DFT results

rhombohedral Zn$_2$Pb$_2$SSe$_3$ (#160) by LDA => volume 26.6 Å³/atom
monoclinic gadolinium orthoniobate (GdNbO$_4$) (#13) by PBEsol => volume 12.4 Å³/atom
orthorhombic caesium cyanide (CsCN) (#59) by optB88-vdW => volume 30.3 Å³/atom
tetragonal SnGeSeTe (#99) by SOGGA11 => volume 25.8 Å³/atom
Sr2Bi3 (C2/m) by r2SCAN => volume 35.7 Å³/atom; vs measured: Sr2Bi3 (Pnna): volume 35.03 Å³/atom (diffraction)
AlB2-type scandium diboride by HSE12s => volume 10.0 Å³/atom; vs measured: volume 10.08 Å³/atom (diffraction)
cubic MnVK$_2$F$_6$ (#225) by PBEsol => volume 14.2 Å³/atom
Mo3In (Cmmm) by PBEsol => volume 16.6 Å³/atom
tetragonal InAu$_2$Y$_3$ (#123), ε$_{biax}$ = +2% in the (100) plane by WC => volume 23.5 Å³/atom
Cd3HgS3Se (P3m1) by PBEsol => volume 25.7 Å³/atom
orthorhombic Zr$_2$Lu$_3$YP$_6$ (#38) by PBEsol => volume 19.5 Å³/atom
Ti2Pb (Cmcm) by PET-MAD-S 1.6 (machine-learned potential) (remark: doubtful: it relaxed to a cell whose proportions differ from the given one's by over 8%) => volume 19.2 Å³/atom
rhombohedral TiZn$_2$GeO$_6$ (#146) by PBEsol => volume 9.8 Å³/atom
orthorhombic NaRbH$_2$ (#38) by r²SCAN+D4 => volume 20.2 Å³/atom
tetragonal W$_5$MoNb$_2$Ta$_4$ (#107) by PET-OMat-S (machine-learned potential) => volume 17.1 Å³/atom
hexagonal MgGeTe$_2$ (#186) by rVV10 => volume 33.2 Å³/atom